DFT results

| crystal | space group | expt. | functional | volume per atom [Å^3/atom] |
|---|---|---|---|---|
| Sn$_2$CuTa | P4/nmm, tetragonal | - | r2SCAN | 19 |
| InCoSc$_2$ | P4/mmm, tetragonal | - | r2SCAN | 19 |
| NbSe$_2$ | P6$_3$mc, hexagonal | NbSe2 (P-6m2): volume 21.56 Å³/atom (diffraction) | r2SCAN+rVV10 | 22 |
| TiHfCSe | P6$_3$mc, hexagonal | - | r2SCAN | 15 |
| Mn$_2$NiO$_4$ | P1, triclinic | Mn2NiO4 (Fd-3m): volume 10.77 Å³/atom (diffraction) | r2SCAN+U | 11 |
| Co$_{11}$Lu$_3$B$_4$ | P6/mmm, hexagonal | - | r2SCAN | 11 |
| monoclinic VCoTe2 | P21/c | - | r2SCAN+rVV10 | 23 |
| HfPtSr$_2$O$_6$ | Fm$\bar{3}$m, cubic | - | r2SCAN | 13 |
| Bi$_2$RhMg$_6$ | P$\bar{6}$2m, hexagonal | - | r2SCAN | 23 |
| Ca$_2$Cs$_2$Si$_3$O$_9$ | Pc, monoclinic | - | r2SCAN | 17 |
| fcc YH$_3$ | - | YH3 (P-3c1): volume 9.57 Å³/atom (diffraction) | r2SCAN | 9 |
| C$_7$H$_4$CoO$_2$S | C2/c, monoclinic | - | r2SCAN+rVV10 | 11 |